Calculations on MgY2S3 in P-3m1 with r2SCAN yield a density of states within about 0.2 eV of the Fermi level of 0.276 states/eV per atom, a shear modulus (Hill average) of 48.30 GPa, a Young's modulus (Hill average) of 122.4 GPa, an elastic constant C11 of 143.0 GPa, an elastic constant C12 of 49.90 GPa and an elastic constant C13 of 65.75 GPa.

Calculations on TiPt5P in P4/mmm (+3% biaxial strain in the (001) plane) with WC yield a density of states within about 0.2 eV of the Fermi level of 0.685 states/eV per atom.

With r2SCAN, we obtain for MgRh6Pt in C2/m (at 2.5 GPa) a density of states within about 0.2 eV of the Fermi level of 1.098 states/eV per atom.

Calculations on MgY2Ag in P4mm with PBEsol yield a density of states within about 0.2 eV of the Fermi level of 1.256 states/eV per atom, a mean Fermi velocity of 2.457 10⁵ m/s and an energy relative to the P4/mmm structure of 79.66 meV/atom.

With PBEsol, we obtain for MgTaCo2 in Fm-3m (on the lattice of MgTaRu2) a density of states within about 0.2 eV of the Fermi level of 0.501 states/eV per atom, a mean Fermi velocity of 3.486 10⁵ m/s, a spin polarisation near the Fermi level of 73.18 %, a shear modulus (Hill average) of 63.12 GPa, a Young's modulus (Hill average) of 158.2 GPa and an elastic constant C11 of 188.1 GPa.

Calculations on Pd2CuIn in P4/mmm with r²SCAN+rVV10 yield a density of states within about 0.2 eV of the Fermi level of 0.204 states/eV per atom and a mean Fermi velocity of 6.439 10⁵ m/s.

With r2SCAN, we obtain for Al2Zr2Se3S3 in Pm a density of states within about 0.2 eV of the Fermi level of 0.370 states/eV per atom, a shear modulus (Hill average) of 35.95 GPa, a Young's modulus (Hill average) of 86.14 GPa, a Poisson's ratio (Hill average) of 0.198, a longitudinal speed of sound in a polycrystal of 4.640 km/s and a transverse speed of sound in a polycrystal of 2.847 km/s.

With HSE06, we obtain for Cd2RhAl3 in R-3m (at 10 GPa) a density of states within about 0.2 eV of the Fermi level of 0.224 states/eV per atom, a shear modulus (Hill average) of 66.68 GPa, a Young's modulus (Hill average) of 173.6 GPa, an elastic constant C11 of 214.5 GPa, an elastic constant C12 of 86.78 GPa and an elastic constant C13 of 109.6 GPa.

Calculations on MoCo4Al5 in P4/mmm (-1% biaxial strain in the (100) plane) with r2SCAN yield a density of states within about 0.2 eV of the Fermi level of 0.545 states/eV per atom, an energy relative to the unstrained cell of 2.140 meV/atom and a mean in-plane stress, positive in tension of -2.919 GPa.

With PBEsol, we obtain for CoNi3PbGe in P3m1 a density of states within about 0.2 eV of the Fermi level of 0.841 states/eV per atom, a spin polarisation near the Fermi level of -3.10 % and a largest spin moment on one atom of 0.235 μB.

Calculations on SnPb4CGe4 in I-4m2 with WC yield a density of states within about 0.2 eV of the Fermi level of 0.210 states/eV per atom.

Calculations on TiNiSi4 in F222 (on the lattice of TiNiGe4) with HSEsol+SOC yield a density of states within about 0.2 eV of the Fermi level of 0.378 states/eV per atom.

With PBEsol, we obtain for HfTiNbSn in P4mm (-1.6% biaxial strain in the (001) plane) a density of states within about 0.2 eV of the Fermi level of 0.701 states/eV per atom, a mean Fermi velocity of 3.942 10⁵ m/s, an energy relative to the unstrained cell of 6.423 meV/atom and a mean in-plane stress, positive in tension of -3.264 GPa.

Calculations on MnGa4 in Im-3m (+1.5% shear strain between [110] and [001]) with HISS (remark: not the ground state) yield a density of states within about 0.2 eV of the Fermi level of 0.332 states/eV per atom, a spin polarisation near the Fermi level of 21.54 % and a largest spin moment on one atom of 3.142 μB. As measured, unstrained MnGa4 (cubic PtHg4 type, Im-3m) has an ordered moment of 0.8 μB (for Mn, 1.5 K, neutron powder diffraction).

With r2SCAN, we obtain for Lu6NiIn2 in P-62m a density of states within about 0.2 eV of the Fermi level of 1.074 states/eV per atom.

Calculations on Ti2CoPd2Si4 in P-3m1 (-0.8% uniaxial strain along [11-20]) with r²SCAN+rVV10 yield a density of states within about 0.2 eV of the Fermi level of 0.569 states/eV per atom, an energy relative to the unstrained cell of 0.337 meV/atom and a uniaxial stress, positive in tension of -1.020 GPa.